DFT results

- IGZO (No. 160), ε_biax = +2% in the (0001) plane: DFT-r2SCAN length of lattice vector a 3.386 Å, c lattice constant 25.31 Å, density ρ 6.224 g/cm³, average nearest-neighbour interatomic distance 1.990 Å, shortest O–X distance (X in the first shell) 1.933 Å, longest O bond length in the first coordination shell 2.217 Å [observed: InGaZnO4 (amorphous): density 5.9 g/cm³ (film, X-ray reflectivity)]
- Ti2ZnN MAX phase: DFT-r2SCAN length of lattice vector a 3.004 Å, c lattice constant 13.31 Å, density ρ 5.589 g/cm³, average nearest-neighbour interatomic distance 2.251 Å
- La2PtCu (No. 38): DFT-r2SCAN length of lattice vector a 4.557 Å, unit-cell edge length b 4.019 Å, c lattice constant 11.04 Å, density ρ 8.809 g/cm³, average nearest-neighbour interatomic distance 2.955 Å, shortest Cu–X distance (X in the first shell) 2.830 Å
- Ti2TaBi (No. 123): DFT-r2SCAN length of lattice vector a 3.504 Å, c lattice constant 6.124 Å, density ρ 10.72 g/cm³, average nearest-neighbour interatomic distance 2.891 Å
- D022 TaPd3 (No. 139), ε_biax = +3% in the (001) plane: DFT-r2SCAN length of lattice vector a 4.012 Å, c lattice constant 7.744 Å, density ρ 13.33 g/cm³, average nearest-neighbour interatomic distance 2.788 Å, shortest Pd–X distance (X in the first shell) 2.788 Å, longest Pd bond length in the first coordination shell 2.837 Å [observed: unstrained TaPd3 (I4/mmm): a = 3.88, c = 7.978 Å (diffraction)]
- silver(II) sulfate (No. 2), ε_biax = -3% in the (010) plane: DFT-r2SCAN length of lattice vector a 4.570 Å, unit-cell edge length b 4.827 Å, c lattice constant 7.967 Å, density ρ 4.236 g/cm³, average nearest-neighbour interatomic distance 1.591 Å, shortest S–X distance (X in the first shell) 1.475 Å
- Au4SnSiBi4 (No. 6), ε_biax = -0.75% in the (001) plane: DFT-PBEsol length of lattice vector a 5.610 Å, unit-cell edge length b 4.030 Å, c lattice constant 11.05 Å, density ρ 11.76 g/cm³, average nearest-neighbour interatomic distance 2.700 Å, shortest Si–X distance (X in the first shell) 2.391 Å
- GaB2P3 (P3m1), -1.6% biaxial strain in the (0001) plane: DFT-r2SCAN length of lattice vector a 3.357 Å, c lattice constant 8.562 Å, density ρ 3.663 g/cm³, average nearest-neighbour interatomic distance 2.016 Å, shortest Ga–X distance (X in the first shell) 2.206 Å, longest Ga bond length in the first coordination shell 2.329 Å
- Cd2ZnSeTe2 (P3m1): DFT-r2SCAN length of lattice vector a 4.428 Å, c lattice constant 10.88 Å, density ρ 5.614 g/cm³, average nearest-neighbour interatomic distance 2.644 Å
- TaV2MoO6 (No. 146), 2.5 GPa: DFT-r2SCAN (remark: doubtful) length of lattice vector a 5.072 Å, c lattice constant 14.64 Å, density ρ 7.253 g/cm³, average nearest-neighbour interatomic distance 2.021 Å, shortest O–X distance (X in the first shell) 1.958 Å, longest O bond length in the first coordination shell 2.149 Å
- In4NAs3 (No. 38), ε_biax = -2.25% in the (001) plane: DFT-r2SCAN length of lattice vector a 4.015 Å, unit-cell edge length b 8.096 Å, c lattice constant 11.99 Å, density ρ 5.948 g/cm³, average nearest-neighbour interatomic distance 2.400 Å, shortest As–X distance (X in the first shell) 2.541 Å
- CaMg3O4 (No. 65): DFT-r2SCAN length of lattice vector a 6.193 Å, unit-cell edge length b 8.743 Å, c lattice constant 3.086 Å, density ρ 3.518 g/cm³, average nearest-neighbour interatomic distance 2.145 Å
- LiAuAt2 (No. 156): DFT-HSE06 length of lattice vector a 4.735 Å, c lattice constant 7.574 Å, density ρ 7.046 g/cm³, average nearest-neighbour interatomic distance 2.867 Å, mean nearest-neighbour (NN) distance of gold for a coordination number of 4 2.893 Å
- Cu3SbS4 (P-43m), +1.2% uniaxial strain along [111]: DFT-r2SCAN length of lattice vector a 5.382 Å, density ρ 4.693 g/cm³, average nearest-neighbour interatomic distance 2.310 Å, shortest Cu–X distance (X in the first shell) 2.286 Å, longest Cu bond length in the first coordination shell 2.293 Å, avg. transverse strain εT -0.347 % [observed: unstrained Cu3SbS4 (famatinite, I-42m): density 4.57 g/cm³]
- NbAuAl (No. 107): DFT-r2SCAN length of lattice vector a 2.996 Å, c lattice constant 11.07 Å, density ρ 10.59 g/cm³, average nearest-neighbour interatomic distance 2.723 Å
- TaMoAs2 (No. 44), ε_biax = +1% in the (100) plane: DFT-r2SCAN length of lattice vector a 3.348 Å, unit-cell edge length b 3.463 Å, c lattice constant 11.70 Å, density ρ 10.45 g/cm³, average nearest-neighbour interatomic distance 2.586 Å, shortest As–X distance (X in the first shell) 2.574 Å
- Ti4PAsBiSb (P2/m), -3% biaxial strain in the (001) plane: DFT-r2SCAN length of lattice vector a 6.289 Å, unit-cell edge length b 3.578 Å, c lattice constant 6.943 Å, density ρ 6.994 g/cm³, average nearest-neighbour interatomic distance 2.526 Å, shortest P–X distance (X in the first shell) 2.371 Å
- SnSi7 (No. 115): DFT-r2SCAN length of lattice vector a 3.940 Å, c lattice constant 11.19 Å, density ρ 3.015 g/cm³, average nearest-neighbour interatomic distance 2.394 Å, shortest Si–X distance (X in the first shell) 2.368 Å, longest Si bond length in the first coordination shell 2.543 Å
- SnC (P3m1), +2.4% biaxial strain in the (0001) plane: DFT-r2SCAN length of lattice vector a 3.653 Å, c lattice constant 28.92 Å, density ρ 6.495 g/cm³, average nearest-neighbour interatomic distance 2.194 Å, shortest Sn–X distance (X in the first shell) 2.192 Å, longest Sn bond length in the first coordination shell 2.223 Å
- InSnI2Br (Cm): DFT-r2SCAN length of lattice vector a 14.86 Å, unit-cell edge length b 4.575 Å, c lattice constant 12.45 Å, density ρ 4.616 g/cm³, average nearest-neighbour interatomic distance 3.036 Å, β (conventional cell) 105.4 deg
- NiSiP2 (No. 115): DFT-r2SCAN length of lattice vector a 3.482 Å, c lattice constant 5.508 Å, density ρ 3.698 g/cm³, average nearest-neighbour interatomic distance 2.205 Å
- Pt4S3Se5 (P3m1), +1% biaxial strain in the (0001) plane: r²SCAN+D3(BJ) length of lattice vector a 3.698 Å, c lattice constant 20.25 Å, density ρ 8.803 g/cm³, average nearest-neighbour interatomic distance 2.467 Å, shortest S–X distance (X in the first shell) 2.435 Å, longest S bond length in the first coordination shell 2.435 Å
- CuAgGa2Br8 (C2), at 3 GPa: DFT-r2SCAN length of lattice vector a 7.725 Å, c lattice constant 7.834 Å, density ρ 4.923 g/cm³, average nearest-neighbour interatomic distance 2.362 Å, shortest Ag–X distance (X in the first shell) 2.598 Å, longest Ag bond length in the first coordination shell 2.626 Å
- Mg4RhAg (No. 123), 3 GPa: DFT-r2SCAN length of lattice vector a 3.233 Å, c lattice constant 9.890 Å, density ρ 4.948 g/cm³, average nearest-neighbour interatomic distance 2.733 Å, shortest Rh–X distance (X in the first shell) 2.669 Å, longest Rh bond length in the first coordination shell 2.669 Å